| Formula | Space group | System | Method | Result | experiment |
|---|---|---|---|---|---|
| Sc₂In₃Al₂N₇ | No. 160 | O replacing N (O_N) (site 2 of 7), x_O = 4.76% | r²SCAN | lattice constant a 3.152 Å; lattice constant c 54.24 Å; mean distance from the doped site to its 6 nearest neighbours 2.291 Å; change in volume per atom 0.320 % | - |
| ordered Si₀.₈₇₅Ge₀.₁₂₅ | No. 111 | ε_biaxial = +2.4%, strain plane (001) | GGA-PBEsol | lattice constant a 5.592 Å; lattice constant c 5.354 Å | - |
| ordered Ta₀.₅Nb₀.₅Co₂ | No. 216 | - | GGA-PBEsol | lattice constant a 6.653 Å | - |
| ordered In₀.₅Ga₀.₅Te | - | 2D slab | GGA-PBEsol | lattice constant a 4.162 Å; height between the outermost atoms 5.278 Å | - |
| PbSi₃C₄ | No. 156 | Fe replacing Si (Fe_Si) (site 3 of 3), 1 out of 12 | GGA-PBEsol | lattice constant a 3.227 Å; lattice constant c 10.76 Å; mean distance from the doped site to its 4 nearest neighbours 1.905 Å; change in volume per atom 0.184 % | - |
| CaLa₂RuO₆ | No. 148 | - | r²SCAN | lattice constant a 5.943 Å; lattice constant c 13.47 Å | - |
| TlAs | No. 216 | - | GGA-PBE | lattice constant a 6.341 Å; density 7.276 g/cm³; mean distance to the nearest neighbour 2.746 Å; shortest distance between two atoms 2.746 Å | - |
| MnS | R-3m | - | GGA-PBEsol | lattice constant a 3.582 Å; lattice constant c 8.657 Å | - |
| ordered Zr₀.₅Ti₀.₅Si₂ | No. 22 | - | GGA-PBE | lattice constant a 4.966 Å; lattice constant b 8.492 Å; lattice constant c 8.808 Å; density 4.497 g/cm³; mean distance to the nearest neighbour 2.608 Å; shortest distance between two atoms 2.589 Å | - |
| VSnS₄ | No. 10 | - | PBE+D3(BJ) | lattice constant a 5.419 Å; lattice constant b 3.441 Å; lattice constant c 6.268 Å; density 4.232 g/cm³; mean distance to the nearest neighbour 2.407 Å; β of the conventional cell 90.78 ° | - |
| Ge₂SiC | No. 160 | - | DFT-LDA | lattice constant a 3.528 Å; lattice constant c 17.66 Å | - |
| MoSe2 | P21/m | - | rev-vdW-DF2 | lattice constant a 5.942 Å; lattice constant b 3.291 Å; lattice constant c 12.89 Å; density 6.707 g/cm³; mean distance to the nearest neighbour 2.548 Å; β of the conventional cell 94.33 ° | MoSe2 (P63/mmc): density 6.9 g/cm³ |
| ordered GeS₀.₅Se₀.₅ | No. 6 | - | rev-vdW-DF2 | lattice constant a 8.662 Å; lattice constant b 3.794 Å; lattice constant c 10.84 Å; density 4.779 g/cm³; mean distance to the nearest neighbour 2.495 Å; β of the conventional cell 90.13 ° | - |
| rutile titanium dioxide | No. 136 | - | r²SCAN | lattice constant a 4.602 Å; lattice constant c 2.961 Å | a = 4.59, c = 2.96 Å (powder, X-ray diffraction) |
| SnPtSe4 | P-3m1 | N substituting for Se (next to 3 Pt), 1 in 16 | PBE+D3(BJ) | lattice constant a 3.767 Å; lattice constant c 10.70 Å; mean distance from the doped site to its 3 nearest neighbours 2.166 Å; change in volume per atom -2.704 % | - |
| chalcopyrite copper indium telluride | - | - | GGA-PBEsol | lattice constant a 6.179 Å; lattice constant c 12.39 Å; density 6.089 g/cm³; mean distance to the nearest neighbour 2.618 Å; mean distance from Cu to its 4 nearest neighbours 2.552 Å | a = 6.184, c = 12.371 Å (X-ray diffraction), density 6.1 g/cm³ (chalcopyrite) |